Computed values

Within GFN1-xTB (tight binding), carborundum (space group P3m1, #156) ((11$\bar{2}$0) in-plane biaxial strain of -1.5%) is found to have a calculated energy gap of 2.13 eV. In the lab, unstrained SiC (hexagonal, P63mc) shows a band gap of 3.26 eV. In3Ga2P4Sb (space group Cm) was studied in DFT (PBEsol), where its calculated energy gap equals 0.40 eV. Within HSE06 hybrid DFT, ordered Y$_{2}$In$_{0.5}$Al$_{0.5}$ (space group P$\bar{6}$m2, #187) is found to have a calculated energy gap of 0.00 eV. YTeBr (space group Pmmn, #59) was studied in SOGGA11, where its calculated energy gap equals 1.56 eV. 2H-zinc monoselenide was studied in HSE06 hybrid DFT, where its calculated energy gap equals 2.49 eV. Experiment gives ZnSe (P63mc) a band gap of 2.8 eV (wurtzite). Within HSE06 hybrid DFT, NiIrMo$_{2}$ (space group I4/mmm, #139) is found to have a calculated energy gap of 0.00 eV. Al$_{3}$NPAs (space group P3m1, #156) ((11$\bar{2}$0) in-plane biaxial strain of -0.5%) was studied in HSE12, where its calculated energy gap equals 0.48 eV. Ba$_{3}$Sb$_{2}$O$_{8}$ (space group R$\bar{3}$m, #166) ((0001) in-plane biaxial strain of +1.2%) was studied in AK13, where its calculated energy gap equals 4.19 eV. Within LDA (VWN), SnCu$_{2}$Ag (space group I$\bar{4}$m2, #119) (constrained to the AgCu$_{2}$Al lattice) is found to have a calculated energy gap of 0.00 eV. Within HSE06 hybrid DFT, ordered Sr$_{1.5}$Ca$_{0.5}$SO (space group P4/mmm, #123) is found to have a calculated energy gap of 3.44 eV. Nb$_{4}$CN (space group P$\bar{3}$m1, #164) was studied in vdW-DF-C09, where its calculated energy gap equals 0.00 eV. HfO2 (space group Pca21) (at 10 GPa) was studied in DFT (PBEsol), where its calculated energy gap equals 4.48 eV. In the lab, HfO2 (monoclinic, P21/c) at ambient pressure shows a band gap of 5.7 eV. Within DFT (PBEsol), Al$_{4}$In$_{2}$P$_{3}$Sb$_{3}$ (space group P3m1, #156) (constrained to the In$_{2}$Ga$_{4}$P$_{3}$Sb$_{3}$ lattice) is found to have a calculated energy gap of 0.36 eV. CoFCl (space group P2$_{1}$/m, #11) was studied in DFT-LDA, where its calculated energy gap equals 0.00 eV. Within DFT (PBEsol), A15 InNb$_{3}$ (pressurized to 3 GPa) is found to have a calculated energy gap of 0.00 eV. Measurements on InNb3 (Pm-3n) at ambient pressure find a band gap of 0 eV (a metal, no gap). Within HSE06 hybrid DFT, ZrRb$_{2}$ClI$_{2}$Br$_{3}$ (space group Fmm2, #42) is found to have a calculated energy gap of 3.31 eV. Ni2Ag2SnSb (space group P4mm) (on the lattice of Ag2Au2SnSb) was studied in HSE06 hybrid DFT, where its calculated energy gap equals 0.00 eV. Within AM05, TiAlRu2 (space group C2/m) is found to have a calculated energy gap of 0.00 eV. Within WC, BaLi$_{2}$Na$_{2}$P$_{2}$ (space group R$\bar{3}$m, #166) is found to have a calculated energy gap of 0.86 eV. AlCuNi (space group Cmcm, #63) ((010) in-plane biaxial strain of -2.4%) was studied in r2SCAN meta-GGA, where its calculated energy gap equals 0.00 eV. Within revTPSS, Al4PAs2Sb (space group R3m) is found to have a calculated energy gap of 0.45 eV. CsO (space group Cmce) (+2.25% uniaxial strain along [010]) was studied in DD-r2SCANH+SOC, where its calculated energy gap equals 4.81 eV. SnAlNaSe$_{4}$ (space group I$\bar{4}$, #82) was studied in SCAN, where its calculated energy gap equals 2.56 eV. Within GW (G0W0@r2SCAN), ordered Ba$_{0.5}$Sr$_{0.5}$AlGaO$_{4}$ (space group P$\bar{3}$, #147) is found to have a calculated energy gap of 6.09 eV.